DFT results

Task: estimate the MACE-MPA-0+D3(BJ) (machine-learned potential) result for Ga2TeS (P63mc) (remark: without LO-TO splitting).
Answer: ω$_{max}$(Γ) 288 1/cm

Q: What does rVV10 give for hexagonal BN (+3% shear strain between [11-20] and [1-100]) (remark: without LO-TO splitting)?
A: The ω$_{max}$(Γ) is 1341 1/cm.
Experiment gives unstrained BN (hexagonal, AA' stacking, P63/mmc) a highest zone-centre phonon of 1367 cm⁻¹ (infrared spectroscopy).